DFT results

compound; space group; system; functional; remark; result; lab value
TiAgCuAl; P4mm; -; r2SCAN meta-GGA; -; "density of states within about 0.2 eV of the Fermi level 0.638 states/eV per atom; mean Fermi velocity 4.122 10⁵ m/s"; -
AlB3N4; P-4m2; -1.5% biaxial strain in the (100) plane; GFN1-xTB (tight binding); -; volume 7 Å³ per atom; -
SrCuP; P6_3/mmc; -; GGA-PBEsol; without LO-TO splitting; highest zone-center phonon 274 cm⁻¹; -
TaMo3N4; P-6m2; -; GGA-PBE; doubtful: it includes the strain energy of another functional's geometry; formation energy -0.6 eV per atom; -
breithauptite (NiSb); P63/mmc; -; GGA-PBE; -; "density of states within about 0.2 eV of the Fermi level 0.563 states/eV per atom; mean Fermi velocity 6.167 10⁵ m/s"; -
zinc-blende ZnSe; F-43m; -2.4% uniaxial strain along [001]; HSE06 hybrid DFT; -; theoretical band gap 2.5 eV; unstrained ZnSe (zincblende, F-43m): band gap = 2.67 eV
rock-salt scandium monosulfide; Fm-3m; under uniaxial strain of +0.8% in the [001] direction; GGA-PBEsol; -; volume 17 Å³ per atom; unstrained ScS (Fm-3m): volume = 17.23 Å³/atom (diffraction)
TiAgGa2; P4/mmm; -; GGA-PBEsol; -; theoretical band gap 0.0 eV; -
B2 cobalt aluminide; Pm-3m; -; DFT-LDA; doubtful; mean Fermi velocity 3.083 10⁵ m/s; -
stannite Cu2CdSiTe4; I-42m; -; r2SCAN meta-GGA; -; theoretical band gap 0.7 eV; -
KLi3I4; Pm-3m; -; GGA-PBE; -; formation energy -1.3 eV per atom; -
rock-salt MgS; Fm-3m; -; PET-OMAD-S (machine-learned potential); -; "shear modulus (Hill average) 54.18 GPa; Young's modulus (Hill average) 129.7 GPa; elastic constant C11 144.8 GPa; elastic constant C12 34.62 GPa; elastic constant C44 53.58 GPa; highest zone-centre vibration of the computed cell 299.8 cm⁻¹"; -
AlSb; F-43m; -3% uniaxial strain along [110]; SevenNet-0 (machine-learned potential); -; "energy relative to the unstrained cell 4.501 meV/atom; uniaxial stress, positive in tension -1.614 GPa"; -
GaAs (gallium arsenide); -; -; GGA-PBEsol; -; theoretical smallest direct gap 0.379 eV; band gap = 1.42 eV (300 K, bulk)
L12 scandium trialuminide; -; at 5 GPa; GGA-PBEsol; -; "elastic constant C44 90.54 GPa; Poisson's ratio (Hill average) 0.195; longitudinal speed of sound in a polycrystal 8.334 km/s; transverse speed of sound in a polycrystal 5.133 km/s; elastic Debye temperature 668.0 K"; ScAl3 (L1_2, Pm-3m) at ambient pressure: Poisson's ratio = 0.22 (298 K)
InGaSb2; P4/mmm; -; r2SCAN+rVV10; -; volume 26 Å³ per atom; -